Simulation summary

| compound | space group | system | functional | remark | cell volume per atom [Å³ per atom] | measured |
|---|---|---|---|---|---|---|
| SiGe | No. 187 | +2% uniaxial strain parallel to [11-20] | PBEsol | - | 22 | - |
| PbAl2TiO6 | No. 121 | under 20 GPa | MACE-MPA-0 (machine-learned potential) | - | 9 | - |
| tetragonal BaTiO3 | No. 99 | biaxially strained by +1% in the (001) plane | rigid-ion Morse (force field) | doubtful | 13 | unstrained BaTiO3 (P4mm): volume = 12.86 Å³/atom (diffraction) |
| TaNbN | No. 156 | - | PBEsol | - | 13 | - |
| Ge2As2Te5 | No. 164 | biaxially strained by +1.2% in the (0001) plane | LDA | - | 26 | - |
| Al4HfZrC5 | No. 160 | biaxially strained by -0.8% in the (0001) plane | MACE-MPA-0 (machine-learned potential) | - | 12 | - |
| B6NP2As3 | No. 156 | - | GFN1-xTB (tight binding) | - | 12 | - |
| LaFe2Si2 | No. 139 | - | PBE | - | 16 | - |
| ZrWO5 | Pmm2 | - | PBE | - | 14 | - |
| Cu2NiSnS4 | I-4 | -0.75% biaxial strain in the (001) plane | PBEsol | - | 18 | - |
| Na2PO8Cl | No. 143 | -1.5% uniaxial strain parallel to [0001] | MACE-MPA-0 (machine-learned potential) | - | 25 | - |
| Li2Pt7Pd7 | No. 8 | - | PBE | - | 15 | - |
| Pd3Cu3Sn2 | R-3m | at 4 GPa | PBE | - | 15 | - |
| MgZnO2 | Cmmm | -1.6% biaxial strain in the (001) plane | PET-OMAD-S (machine-learned potential) | - | 12 | - |
| LaLu2AlO6 | No. 156 | - | PBE | - | 13 | - |
| TiGeSiO6 | No. 3 | -3.6% uniaxial strain parallel to [001] | r²SCAN | - | 16 | - |